| Formula | Space group | Case | Theory | Bulk modulus [GPa] | observed |
|---|---|---|---|---|---|
| Sr4SeS3 | Pm-3m | - | PET-OMAD-S (machine-learned potential) | 48 | - |
| Heusler Pd2LiGe | - | - | PBEsol | 143 | - |
| TiHfCN | P4/mmm, No. 123 | - | r2SCAN | 269 | - |
| θ-TaN | P-6m2 | - | PBEsol | 365 | bulk modulus 351 GPa (powder, in situ high-pressure X-ray diffraction) |
| zinc-blende aluminum phosphide | - | - | PBE | 83 | bulk modulus 95 GPa |
| Heusler InCu2Y | Fm-3m, No. 225 | - | PET-OMAD-S (machine-learned potential) | 90 | - |
| NbMo | Cmme | - | PBEsol | 229 | - |
| KF (potassium fluoride) | Fm-3m, No. 225 | - | PBEsol | 34 | bulk modulus 29.3 GPa (carobbiite, static compression) |
| zinc-blende SiGe | F-43m | - | PBE | 74 | - |
| Al5Ag | P2/m, No. 10 | - | MACE-MPA-0 (machine-learned potential) | 82 | - |
| MgO | Fm-3m | - | PBE | 150 | bulk modulus 162.8 GPa (single crystal, adiabatic, ultrasonic) |
| Mg3Sb2 (magnesium antimonide) | C2/m, No. 12 | - | PET-OMAD-S (machine-learned potential) | 45 | Mg3Sb2 (trigonal CaAl2Si2-type, P-3m1): bulk modulus 38 GPa (300 K, equation of state fit to powder XRD) |
| In3La | Pm-3m, No. 221 | - | PBEsol | 59 | - |
| cubic antiperovskite potassium auride oxide | - | -0.5% (001) biaxial strain | PBEsol | 22 | - |
| defect chalcopyrite CdIn2Te4 | I-4 | - | PET-OMAD-S (machine-learned potential) | 25 | - |
| AlSb | F-43m | at 1 GPa | PBEsol | 58 | AlSb (F-43m) at ambient pressure: bulk modulus 56 GPa |